Calculated properties

compound, symmetry, system, method, remark, result, experimental value
La2O6ScY, P2_1/c, "+1.6% biaxial strain in (001), no Poisson relaxation", DFT-PBEsol, -, strain energy 7.806 meV atom⁻¹; ⟨σ∥⟩ (tension positive) 5.700 GPa, -
InO4Ta, Cmc2_1, -, SevenNet-l3i5 (machine-learned potential), -, cell volume per atom 13.7 A^3/atom, InO4Ta (P2/c): volume = 11.98 Å³/atom (diffraction)
InMn2Rh3, P4/mmm, -1.6% [001] uniaxial strain, LAK, -, cell volume per atom 15.7 A^3/atom, -
AlAs2GaPt10, I4/mmm, -, HSEsol, -, calculated band gap 0.00 eV, -
Au4CdO8Zn, F-43m, -, DFT-PBEsol, "doubtful: the cells may be in different spin or electronic states, so their differences needn't come from the stated change", R at 589 nm 27.54 %; refractive index n (λ = 589 nm) 2.820; optical constant k at λ = 589 nm 0.988; refractive index n (λ = 193 nm) 1.283; optical constant k at λ = 193 nm 0.973, -
AlGaMn2, P4/mmm, -, MACE-MPA-0 (machine-learned potential), -, lowest optical phonon frequency at Γ (imaginary shown as negative) 150.2 1/cm, -
CoHf2Zr, Cmc2_1, -2.4% [100] uniaxial strain, PET-MAD-S 1.6 (machine-learned potential), -, cell volume per atom 19.2 A^3/atom, -
GaS, R-3m, -, r2SCANh, -, calculated band gap 2.64 eV, "GaS (3-layer polytype, R-3m): band gap = 2.55 eV (film, room-temperature photoluminescence)"
BaLaNO, Pca2_1, -, hybrid DFT (HSE06), -, cell volume per atom 23.5 A^3/atom, -
Hf2S4Se2Sn, P3m1, "+1.5% biaxial strain in (0001), no Poisson relaxation", HSE06+D3(BJ), -, strong-absorption onset (α = 10 μm⁻¹) 2.605 eV; R at 589 nm 27.06 %; refractive index n (λ = 589 nm) 3.169; optical constant k at λ = 589 nm 0.007; refractive index n (λ = 193 nm) 2.477; optical constant k at λ = 193 nm 1.705, -
As3CuGe2, Imm2, -, DFT (LDA), "doubtful: the average over energy may be far from the value at the Fermi level itself, and can even change the other way", density of states N(E) averaged over approximately EF ± 0.2 eV 0.123 states/eV per atom, -
Ag3In, I4/mmm, -, BLYP, -, cell volume per atom 20.7 A^3/atom, Ag3In (Pm-3m): volume = 17.79 Å³/atom (diffraction)